magnesium mercury phosphide (Mg2HgP2) [P3m1] by r2SCAN → volume per atom 20 Å3/atom
Bi2 F2 S1 Te1 [P3m1] by optB88-vdW → volume per atom 24 Å3/atom
intermetallic Hf4PdAg [Cmmm] by MACE-MPA-0 (machine-learned potential) → volume per atom 20 Å3/atom
scandium indium aluminum oxide (ScIn2AlO6) [C2/m] by SG4 → volume per atom 11 Å3/atom
TiNi4Pt [F-43m] by PBEsol → volume per atom 12 Å3/atom
YAlO2S [P4mm] by r2SCAN → volume per atom 15 Å3/atom
zinc hafnium nitride (ZnHfN2) [P3m1] by LDA → volume per atom 12 Å3/atom
FrK2F3 [P-3m1], +1.2% uniaxial strain along [0001] by LAK → volume per atom 22 Å3/atom
intermetallic TaPt2 [I4/mmm] by HSE06 → volume per atom 16 Å3/atom [expt.: TaPt2 (Cmcm): volume 15.90 Å³/atom (diffraction)]
scandium gallium nitride (ScGaN2) [P3m1], -1.5% uniaxial deformation along [1-100] by LDA → volume per atom 12 Å3/atom
intermetallic RhCu7 [P4/mmm] by PET-OMAD-S (machine-learned potential) → volume per atom 12 Å3/atom
Sc3HfCu2 [P4/mmm] by optB88-vdW → volume per atom 19 Å3/atom
Al2AsSb [P-4m2] by MS2 → volume per atom 26 Å3/atom
lithium cadmium aluminum sulfide (LiCd2AlS4) [I-42m] by r²SCAN+rVV10+SOC → volume per atom 22 Å3/atom
Be2 Cd1 Se2 Te4 Zn3 [C2] by PBEsol → volume per atom 25 Å3/atom
Br3 Ca3 P1 [Pm-3m] by PBEsol+D3(BJ)-ATM → volume per atom 27 Å3/atom